{"compound": "ScPb2TaO6", "space_group": "Pmm2", "method": "r²SCAN", "theoretical band gap [eV]": 2.95}
{"compound": "In2PBr", "space_group": "P-6m2, hexagonal", "system": "pressurized to 1 GPa", "method": "HSE06@PBE", "theoretical band gap [eV]": 0.75}
{"compound": "Li6SbAsO8", "space_group": "P2, monoclinic", "method": "PBE", "theoretical band gap [eV]": 3.37}
{"compound": "cubic BaZrO3", "space_group": "Pm-3m", "system": "+0.8% uniaxial strain along [111]", "lab value": "unstrained BaZrO3 (cubic perovskite, Pm-3m): band gap = 5.33 eV", "method": "HSEsol", "theoretical band gap [eV]": 4.63}
{"compound": "LiBO2", "space_group": "P21/c, monoclinic", "system": "-0.75% strain applied along the [001] axis", "lab value": "unstrained LiBO2 (P21/c): optical gap = 7.56 eV (vacuum-UV transmission cutoff)", "method": "HSE06@PBE", "theoretical band gap [eV]": 7.51}
{"compound": "orthorhombic perovskite BaTiO3", "system": "(001) plane strained biaxially by -3%", "lab value": "BaTiO3 (P4mm): band gap = 3.3 eV (n-type)", "method": "HSE06", "theoretical band gap [eV]": 3.76}
{"compound": "2H-SnS2", "space_group": "P-3m1", "system": "-2.4% biaxial strain in the (0001) plane, other dimensions held", "lab value": "unstrained SnS2 (P-3m1): band gap = 2.2 eV (298 K, direct)", "method": "GW (G₀W₀@PBE)", "theoretical band gap [eV]": 2.14}
{"compound": "LiSnS3", "space_group": "P4mm", "method": "PBE", "theoretical band gap [eV]": 0.00}
{"compound": "AuPbAlAs2", "space_group": "Pmmm, orthorhombic", "method": "PBE", "theoretical band gap [eV]": 0.00}
{"compound": "zincblende Sn0.5Ge0.5", "system": "pressurized to 4.5 GPa", "method": "r²SCAN", "theoretical band gap [eV]": 0.00}
{"compound": "TiGeSi", "space_group": "C2/c, monoclinic", "system": "+1.5% strain applied along the [100] axis", "method": "PBEsol", "theoretical band gap [eV]": 0.00}
{"compound": "KC", "space_group": "I41/acd, tetragonal", "method": "HSE06@PBE", "theoretical band gap [eV]": 4.48}